Computed values

[hybrid DFT (HSE06)] BaLaY3Si3O13 (P-1): calculated E_gap = 6.52 eV
[DFT (r2SCAN)] orthorhombic CuFe2Se3 (Pnma): E_f = -0.37 eV/atom
[r2SCAN with independent particles and G0W0's gap, where absorption reaches 1 per μm] orthorhombic GaO (Pbca), gap: G0W0, wavelength: 589, thickness: 500: threshold energy hν for an absorption coefficient of 1 per micron = 3.82 eV
[hybrid DFT (HSE06)] tetragonal YOF (P-4): calculated E_gap = 6.64 eV [experiment: YOF (R-3m): band gap 7.2 eV (powder)]
[DFT (r2SCAN)] tetragonal ZnBeTe2 (I-42d), temperature: 300: max. principal κL (300 K, BTE, r2SCAN) = 16.31 W m⁻¹ K⁻¹, average LTC at room temperature excluding isotope scattering, from r2SCAN Boltzmann transport calculations = 16.92 W m⁻¹ K⁻¹, Γ_4ph/Γ_total of heat-carrying phonons at room temperature (r2SCAN, BTE) = 9.1 %, Λ at κ_cum/κL = 0.5 (r2SCAN phonon BTE, 300 K) = 184.2 nm, κ_lat along the a axis at room temperature from the phonon Boltzmann equation in r2SCAN = 16.31 W m⁻¹ K⁻¹, κph(300 K) parallel to b from the Peierls–Boltzmann equation at the r²SCAN level = 16.31 W m⁻¹ K⁻¹
[hybrid DFT (HSE06)] orthorhombic SrSn2O5 (Cmcm): calculated lowest direct bandgap = 4.23 eV, mass density = 6.13 g/cm^3, ΔE vs. competing phases = 101 meV/atom
[DFT (r2SCAN)] hexagonal Cu4Sn3Ge (P-6m2): mass density = 7.97 g/cm^3, ΔE vs. competing phases = 57 meV/atom, atomization energy per atom = 3.60 eV/atom, N(EF) = 0.31 per eV per atom
[r2SCAN with the gap of HSE06, with independent particles] orthorhombic Tl2Nb2O7 (I212121), gap: HSE06, wavelength: 248, period: 100, width: 30, height: 150: film refractive index at 248 nm = 3.19, k_film(248 nm) = 1.42
[DFT (r2SCAN)] hexagonal Sr2IrO4 (P-62m): mass density = 7.54 g/cm^3, ΔE vs. competing phases = 72 meV/atom, atomization energy per atom = 5.28 eV/atom
[r2SCAN+U+rVV10] orthorhombic Ba2CuF6 (Cmce): mass density = 5.63 g/cm^3, ΔE vs. competing phases = -21 meV/atom
[r2SCAN+rVV10] tetragonal BiSb (I4mm): current spin polarization P (majority minus minority) = 0.00 %, square root of the Fermi-surface average of v_F² = 7.16 10⁵ m/s, minimum plasma frequency over all directions = 0.48 eV, resistivity × mean free path (ρλ) = 139.5 10⁻¹⁶ Ω m², ρλ figure of merit along the optimum axis = 97.6 10⁻¹⁶ Ω m², ρλ figure of merit along the least favorable axis = 990.4 10⁻¹⁶ Ω m²
[an optimally tuned hybrid] hexagonal BN (P-6m2): calculated E_gap = 6.80 eV [experiment: optical gap 6.04 eV (deep-UV cryogenic micro-photoluminescence of the exciton)]
[DFT (r2SCAN)] YSb3Se6 (P21/c), (001) surface: E_surf = 0.18 J/m²
[DFT (r2SCAN)] hexagonal Nb2GaN (P63/mmc): volume = 13.8 A^3/atom
[hybrid DFT (HSE06)] Cs2I4O11 (P21), temperature: 300: c-axis lattice thermal conductivity at room temperature from the Boltzmann transport equation with HSE06 = 0.62 W m⁻¹ K⁻¹
[DFT (r2SCAN)] rhombohedral BaSr3Zn4Sn19 (R3m): magnetic moment per atom = 0.00 Bohr magnetons per atom
[DFT (r2SCAN)] rhombohedral TiVO3 (R-3): orientationally averaged coefficient of linear thermal expansion αL at room temperature from fully quasiharmonic r²SCAN calculations = 6.2 ppm/°C, proportion of the positive part of the thermal expansion coefficient α at room temperature cancelled by phonons with Grüneisen parameter γ < 0, from the r2SCAN functional = 0.00 %, phonon thermal conductivity divided by linear expansion coefficient at room temperature from r2SCAN = 2.45 MW/m
[DFT (r2SCAN)] monoclinic CaSc4O6 (C2/m): E_f = -3.39 eV/atom
[r2SCAN+U] monoclinic KMn2FeO6 (C2/m): E_f = -1.89 eV/atom
[r2SCAN+rVV10] orthorhombic Cs2NiTe2 (Cmmm): volume = 35.2 A^3/atom
[hybrid DFT (HSE06)] orthorhombic SrPtO3 (Cmcm), temperature: 300: HSE06 BTE lattice thermal conductivity κL in the best-conducting direction at room temperature = 50.05 W m⁻¹ K⁻¹, directionally averaged lattice thermal conductivity κL of the isotopically pure crystal at room temperature from the HSE06 phonon BTE = 28.93 W m⁻¹ K⁻¹, relative weight of the four-phonon channel in the scattering of phonons that carry heat, from HSE06-based Boltzmann transport at room temperature = 5.1 %, HSE06 BTE mean free path Λ50 at 50% thermal conductivity accumulation at room temperature = 50.3 nm, κL along a at room temperature (HSE06, BTE) = 50.05 W m⁻¹ K⁻¹, lattice contribution to the thermal conductivity along b at room temperature (Boltzmann transport, HSE06 hybrid functional) = 12.79 W m⁻¹ K⁻¹
[DFT (r2SCAN)] ScSe (P63/mmc), (10-12) surface: vacuum work function = 3.03 eV
[r2SCAN+U] monoclinic Ni9O14 (C2/m), temperature: 300 (remark: without scattering by spins): phonon thermal conductivity κph in the direction where it is highest, from the Boltzmann equation with r2SCAN+U at room temperature = 47.64 W m⁻¹ K⁻¹, κl,avg (300 K, isotopically pure, BTE, r²SCAN+U) = 25.85 W m⁻¹ K⁻¹, κph,a (300 K, r2SCAN+U BTE) = 15.29 W m⁻¹ K⁻¹, b-axis κL at room temperature from the phonon BTE with r2SCAN+U = 47.64 W m⁻¹ K⁻¹, lattice thermal conductivity along the c axis at room temperature (BTE, r2SCAN+U) = 8.97 W m⁻¹ K⁻¹
[DFT (r2SCAN)] orthorhombic LuYMgS4 (Imma): E_f = -2.17 eV/atom
[DFT (r2SCAN)] hexagonal Au2GaSb (P-6m2): calculated E_gap = 0.00 eV
[r2SCAN+rVV10] GeSbSe (Cmm2): volume = 29.2 A^3/atom
[r2SCAN+rVV10] orthorhombic K3NaMg2Si2O8(100) surface (Pca21): E_surf = 1.03 J/m²
[DFT (r2SCAN)] cubic LiAg3(211) surface (Pm-3m): E_surf = 0.95 J/m²
[DFT (r2SCAN)] cubic Ba4ZnMo3O12 (Im-3m): calculated E_gap = 0.00 eV
[hybrid DFT (HSE06)] Cs6PdTa4F28 (P-1): calculated band gap including spin-orbit coupling = 4.26 eV
[r2SCAN+rVV10] monoclinic MgCdSb2 (P21/c), temperature: 300: lattice thermal conductivity along [001] at room temperature obtained by solving the BTE with r2SCAN force constants = 1.67 W m⁻¹ K⁻¹
[strained cells' levels (r2SCAN, without spin-orbit coupling)] monoclinic AgCuZn2Au2Si2Te8 (P2): DP constant for holes = 2.5 eV